[DFT-r2SCAN] MgZnO2 (Pmc21) (remark: without LO-TO splitting): ω_max(Γ) = 558 cm-1
[DFT-r2SCAN] Hf2Co2SnSb (P-4m2): direction-averaged CLTE at 300 K (full QHA with r2SCAN) = 8.4 ppm/°C, proportion of the positive part of the thermal expansion coefficient α at 300 K cancelled by phonons with Grüneisen parameter γ < 0, from the r2SCAN functional = 0.00 %
[DFT-r2SCAN] CaNdO2 (I41/amd): ρ = 6.02 g/cm3, energy relative to competing phases = 99 meV/atom, total density of states (TDOS) at E_F = 0.26 per eV per atom
[strained cells' levels (r2SCAN, without spin-orbit coupling)] TiPtSi (F-43m), temperature: 300, bands: hse06, carriers: holes, doping: 19: hole deformation potential Ξ_h = 1.5 eV
[r2SCAN+U] Rb4FeCrO8 (P21/m): ρ = 3.73 g/cm3, energy relative to competing phases = 30 meV/atom
[DFT-r2SCAN] ZnGa2SnAs4(001) surface (I-4): surface energy γ = 0.8 J m⁻²
[DFT-r2SCAN] scheelite-type strontium molybdate(001) surface: surface energy γ = 0.5 J m⁻²
[rev-vdW-DF2] 1T-niobium disulphide (P-3m1): net magnetization = 0.0 μ_B/atom
[DFT-r2SCAN] alpha-cristobalite silicon dioxide (P41212): volume per atom = 14 A^3/atom [expt.: volume = 14.40 Å³/atom (338 K, diffraction)]
[DFT-r2SCAN] HoNiZnSi2 (P4/nmm): ρ = 7.37 g/cm3, total density of states (TDOS) at E_F = 0.26 per eV per atom
[r2SCAN+rVV10] Rb6PdH2 (C2/m): net magnetization = 0.0 μ_B/atom
[DFT-r2SCAN] HgHfF6 (R-3): ρ = 6.30 g/cm3, energy relative to competing phases = 44 meV/atom, cohesive energy (E_coh) = 4.62 eV per atom
[DFT-r2SCAN] ZrNb6 (R-3), (13-41) surface: work function = 3.5 eV
[DFT-r2SCAN] TiSnF6 (P1) (remark: without LO-TO splitting): ω_max(Γ) = 680 cm-1
[r2SCAN+rVV10] CdZnTeSe (R3m): lattice thermal conductivity along the a axis at 300 K from the Boltzmann transport equation with r2SCAN = 7.02 W/mK, phonon thermal conductivity along b at 300 K from r²SCAN Boltzmann transport calculations = 7.02 W/mK, c-axis lattice thermal conductivity at 300 K from the Boltzmann transport equation with r2SCAN = 6.23 W/mK, mean free path above which phonons carry half of the heat at 300 K (Boltzmann transport, r²SCAN) = 102.3 nm, κ_L (avg., isotopically pure, 300 K, r2SCAN-BTE) = 6.91 W/mK, 4ph share of heat-carrying phonon scattering at T = 300 K in vdW-corrected r2SCAN = 21 %
[DFT-HSE06] In16O17 (Amm2): calculated band gap E_g = 1.1 eV